When CaF6Pd (Fm-3m) (at the lattice parameters of SrPdF6) is calculated with HSE12s, the calculated smallest direct gap is 4.987 eV.

We ran MS0 on SSn (Pnma) (-1.2% [001] uniaxial strain) and found that its calculated smallest direct gap is 1.233 eV. Measurements on unstrained SSn (orthorhombic puckered-layer (Pmcn), Pnma) find a smallest direct gap of 1.28 eV (300 K, polarized reflection/transmission).

When Br6Cs2LiSb (Fm-3m) is calculated with PBE0, the calculated smallest direct gap is 4.140 eV.

When Mg2S3SeZn2 (P3m1) is calculated with HSE06 hybrid DFT, the calculated smallest direct gap is 2.957 eV.

When scheelite CaO4W (uniaxial [001] strain of +2%, laterally clamped) is calculated with RS-DDH, the calculated smallest direct gap is 6.771 eV.

When chalcopyrite As2SiZn (under 3 GPa pressure) is calculated with HSE06 hybrid DFT, the calculated smallest direct gap is 1.746 eV. When As2SiZn (chalcopyrite, I-42d) at ambient pressure is measured, the smallest direct gap is 2.13 eV (298 K).

When Hg2Mg2Se3Te (P3m1) is calculated with HSEsol, the calculated smallest direct gap is 0.796 eV.

When Ba2SiS4 (Ama2) (on the lattice of Sr2SiS4) is calculated with DD-RSH-CAM, the calculated smallest direct gap is 4.795 eV.